Computed values

compound & symmetry & case & theory & remark & result & experiment \\
\hline
InGa$_{2}$NAs$_{2}$ & Cm, no. 8 & - & PET-OMAD-S (machine-learned potential) & - & elastic Debye temperature 318.6 K & - \\
strontium bromide (SrBr$_{2}$) & P4$_{2}$/mnm, no. 136 & - & GGA-PBEsol & - & volume 38.2 Å³/atom & SrBr2 (P4/n): volume = 32.08 Å³/atom (diffraction) \\
platinum digermanide (PtGe$_{2}$) & Pnnm, no. 58 & +2.4% [001] uniaxial strain & HSE12 & - & theoretical band gap 0.00 eV & unstrained PtGe2 (Pnnm): band gap = 0 eV (metallic, no gap) \\
Ag$_{7}$Si & Fm-3m, no. 225 & - & GGA-PBEsol & - & density of states within about 0.2 eV of the Fermi level 0.244 states/eV per atom & - \\
Ni3Zn3Al & R-3m & - & PET-OMat-S (machine-learned potential) & - & shear modulus (Hill average) 41.55 GPa; Young's modulus (Hill average) 112.5 GPa; elastic constant C11 225.9 GPa; elastic constant C12 93.84 GPa; elastic constant C13 68.10 GPa; elastic constant C33 239.8 GPa & - \\
Y$_{2}$IrSi & Amm2, no. 38 & -2% [001] uniaxial strain & AM05 & - & density of states within about 0.2 eV of the Fermi level 0.715 states/eV per atom; mean Fermi velocity 3.163 10⁵ m/s & - \\
orthorhombic tridymite (silica) & C222$_{1}$, no. 20 & - & HSE06+BSE & - & binding energy of the lowest direct exciton 1.346 eV; refractive index at 589 nm with excitons 1.550 & SiO2 (quartz): refractive index = 1.544 (at 589 nm, uniaxial crystal); SiO2 (α-quartz, P3121): exciton binding energy = 0.6 eV (single crystal, approximate, absorption edge minus first exciton peak) \\
ordered Ca$_{0.5}$Sr$_{0.5}$I$_{0.5}$Cl$_{1.5}$ & R3m, no. 160 & - & GGA-PBEsol & - & volume 30.1 Å³/atom & - \\
B$_{5}$P$_{2}$AsBiSb & P1, no. 1 & - & r²SCAN & doubtful & mean electron mass 0.29 m_e & - \\
AlB2-type vanadium diboride & - & [0001], [1-100] shear strain component = +1.5% & LDA (VWN) & - & theoretical band gap 0.00 eV & unstrained VB2 (P6/mmm): band gap = 0 eV (a metal, no gap) \\
rock-salt ScN & Fm-3m & - & MN12-SX & - & theoretical smallest direct gap 2.297 eV & smallest direct gap = 2.1 eV (rock-salt) \\
ordered Mg$_{0.5}$Zn$_{0.5}$Se & R3m, no. 160 & (0001) in-plane biaxial strain of -3.6% & GGA-PBEsol & - & volume 23.1 Å³/atom & - \\